With r2SCAN+D3(BJ), we obtain for Mo2S2SeTe [P3m1] a computed widest gap near the Fermi level of 0.573 eV and a computed gap between filled and empty levels of 0.573 eV. Calculations on a neutral Co-on-Sb antisite in CoSb2O6 [P-31m] (27-atom cell) with PBEsol+SOC (remark: not the ground state; doubtful) yield a computed widest gap near the Fermi level of 0.401 eV. In the lab, undoped CoSb2O6 (P42/mnm) shows an optical gap of 1.82 eV (powder, UV-visible spectroscopy). With HSE06, we obtain for S incorporated on the Te sublattice in Cu₂CdGeSe₃Te [Cm, #8] (1 in 4) a computed widest gap near the Fermi level of 0.791 eV and a computed gap between filled and empty levels of 0.791 eV. Calculations on Be incorporated on the Zn sublattice in wurtzite ZnO [P6₃mc, #186] (1 in 18) with HSE06 yield a computed widest gap near the Fermi level of 2.661 eV and a computed gap between filled and empty levels of 2.661 eV. Experimentally, undoped ZnO (P63mc) has a band gap of 3.3 eV (298 K). Calculations on a neutral Ba vacancy (10-fold site) in Ba₃InS₄Cl [I4/mcm, #140] (36-atom cell) with RS-DDH (remark: doubtful: the k-mesh, or the interpolation on it, may be too coarse) yield a computed widest gap near the Fermi level of 3.494 eV. With HSE06+D3(BJ), we obtain for Sn incorporated on the Ga sublattice in In₃GaSe₄ [Pmm2, #25] (1 in 4) a computed widest gap near the Fermi level of 0.708 eV and a computed gap between filled and empty levels of 0.000 eV. Calculations on a neutral S vacancy (site 3 of 5) in Cd₆S₅Te [Cm, #8] (36-atom cell) with SCAN0 yield a computed widest gap near the Fermi level of 2.612 eV and a computed gap between filled and empty levels of 2.612 eV. Calculations on Lu substituting for Zr in ZrSiO4 [I41/amd] (1 in 8) with BLYP yield a computed widest gap near the Fermi level of 4.669 eV and a computed gap between filled and empty levels of 0.000 eV. Experimentally, undoped ZrSiO4 (body-centred tetragonal, I41/amd) has a band gap of 6.5 eV (approximate). With DD-RSH-CAM, we obtain for N incorporated on the O sublattice (site 2 of 8) in SiO₂ [C2/m, #12] (1 in 24) (remark: doubtful) a computed widest gap near the Fermi level of 7.666 eV. As measured, undoped SiO2 (hexagonal, P3121) has a band gap of 8.9 eV (direct). With HSE06+D3(BJ), we obtain for Br incorporated on the I sublattice in BiSeI [P2₁/m, #11] (1 in 8) a computed widest gap near the Fermi level of 1.893 eV and a computed gap between filled and empty levels of 1.893 eV. Experiment gives undoped BiSeI (Pnma) a band gap of 1.29 eV (powder, diffuse reflectance). Calculations on a neutral As vacancy (site 4 of 5) in Ga₅AlPAs₅ [Cm, #8] (36-atom cell) with vdW-DF2 yield a computed widest gap near the Fermi level of 0.373 eV and a computed gap between filled and empty levels of 0.000 eV. With evGW0@r2SCAN, we obtain for Cd₃ZnSSe₃ [P3m1, #156] a computed widest gap near the Fermi level of 1.501 eV and a computed gap between filled and empty levels of 1.501 eV. With LDA, we obtain for Sb substituting for P (site 2 of 2) in In5P3S3 [Pm] (1 in 9) a computed widest gap near the Fermi level of 0.434 eV and a computed gap between filled and empty levels of 0.434 eV. Calculations on Se substituting for O (5-fold site) in Sr3SiO5 [P4/ncc] (1 in 20) with PBEsol yield a computed widest gap near the Fermi level of 3.453 eV and a computed gap between filled and empty levels of 3.453 eV. Calculations on Sb2AsS2 [C2/m] with HSE06 yield a computed widest gap near the Fermi level of 0.630 eV and a computed gap between filled and empty levels of 0.630 eV. With HSE06, we obtain for Ga substituting for In (site 4 of 6) in In8P5As3 [Cm] (6.25% Ga) a computed widest gap near the Fermi level of 0.969 eV and a computed gap between filled and empty levels of 0.969 eV. Calculations on a neutral As-on-P antisite defect in InAlPAs [P4̄m2, #115] (32-atom cell) with r²SCAN yield a computed widest gap near the Fermi level of 1.633 eV and a computed gap between filled and empty levels of 1.633 eV. Calculations on FrLiHgSe2 [I-4m2] with HSE06 yield a computed widest gap near the Fermi level of 1.602 eV and a computed gap between filled and empty levels of 1.602 eV. With PBEsol, we obtain for ZnBiO₃ [P1̄, #2] a computed widest gap near the Fermi level of 2.113 eV and a computed gap between filled and empty levels of 0.883 eV. With HSE06, we obtain for P incorporated on the Ga sublattice in 3R-CuGaO₂ (14.3% P) a computed widest gap near the Fermi level of 2.441 eV and a computed gap between filled and empty levels of 2.441 eV. Measurements on undoped CuGaO2 (R-3m) find a band gap of 2.55 eV (powder, optical absorption). With HSE06, we obtain for Zn incorporated on the Ga sublattice in In₂GaP₃ [Pmn2₁, #31] (1 in 4) a computed widest gap near the Fermi level of 1.600 eV and a computed gap between filled and empty levels of 0.000 eV. With SCAN+rVV10, we obtain for BaMgAg₂V₂O₈ [P3̄, #147] a computed widest gap near the Fermi level of 3.166 eV and a computed gap between filled and empty levels of 3.166 eV. Calculations on Sb substituting for Te (next to 3 Al) in Ga3AlTeSe3 [P3m1] (1 in 6) with HSE06+D3(BJ) (remark: doubtful) yield a computed widest gap near the Fermi level of 0.849 eV. Calculations on a neutral O vacancy (next to 1 Sn and 3 Zn) in MgZn₃Sn₂O₈ [Imm2, #44] (28-atom cell) with HSE06 yield a computed widest gap near the Fermi level of 1.884 eV and a computed gap between filled and empty levels of 1.884 eV. With MN12-SX, we obtain for RhTe₆I₃ [R3̄c, #167] a computed widest gap near the Fermi level of 1.575 eV and a computed gap between filled and empty levels of 1.575 eV. Calculations on H substituting for F (site 1 of 2) in Cd4OF6 [P42/nmc] (1 in 24) with r2SCAN+rVV10 yield a computed widest gap near the Fermi level of 2.512 eV and a computed gap between filled and empty levels of 2.512 eV. With optB88-vdW, we obtain for Zn incorporated on the B sublattice (site 2 of 2) in Al₄B₃As₇ [Imm2, #44] (1 in 6) a computed widest gap near the Fermi level of 0.743 eV and a computed gap between filled and empty levels of 0.000 eV. Calculations on orthorhombic perovskite PbZrO₃ [Pbam, #55] with N12 yield a computed widest gap near the Fermi level of 2.995 eV and a computed gap between filled and empty levels of 2.995 eV. With HSE06, we obtain for a neutral Li vacancy in LiFeO₃ [R3̄, #148] (40-atom cell) a computed widest gap near the Fermi level of 2.014 eV, a computed gap between filled and empty levels of 0.000 eV, a net spin moment of the cell of 1 μB and a largest spin moment on one atom of 2.789 μB. Calculations on As incorporated on the P sublattice (site 2 of 2) in B₂PSb [R3m, #160] (1 in 18) with r²SCAN yield a computed widest gap near the Fermi level of 0.459 eV and a computed gap between filled and empty levels of 0.459 eV. With PBEsol, we obtain for N incorporated on the O sublattice in Fr₂VOF₅ [I4mm, #107] (1 in 4) a computed widest gap near the Fermi level of 1.890 eV and a computed gap between filled and empty levels of 0.251 eV. Calculations on Al2BAs3 [Imm2] with DD-RSH-CAM yield a computed widest gap near the Fermi level of 1.427 eV and a computed gap between filled and empty levels of 1.427 eV.